DFT results

PbFCl-type ZrOS; r2SCAN meta-GGA; volume: 13.8 Å3/atom [expt.: ZrOS (P213): volume = 15.40 Å³/atom (diffraction)]
Nb3Co2PtSi3 [P3m1]; DFT (PBEsol); volume: 15.6 Å3/atom
chalcopyrite CuInTe2, ε_[001] = -1.5%, uniaxial; HSE06 hybrid DFT; volume: 30.4 Å3/atom [expt.: unstrained CuInTe2 (I-42d): volume = 29.33 Å³/atom (diffraction)]
AgAsSe [No. 11]; SevenNet-0 (machine-learned potential) (remark: doubtful: it relaxed to a cell whose proportions differ from the given one's by over 8%); volume: 22.6 Å3/atom
Lu2AsSb [No. 166]; SevenNet-l3i5 (machine-learned potential); volume: 25.8 Å3/atom
Rb3N [No. 221]; WC; volume: 48.5 Å3/atom
Ag [No. 225], (110) in-plane biaxial strain of +0.75%; HSE06 hybrid DFT; volume: 17.8 Å3/atom [expt.: unstrained Ag (Fm-3m): volume = 17.05 Å³/atom (293 K, diffraction)]
delafossite CuAlO2 [No. 166]; DFT-LDA; volume: 9.7 Å3/atom [expt.: volume = 10.04 Å³/atom (diffraction)]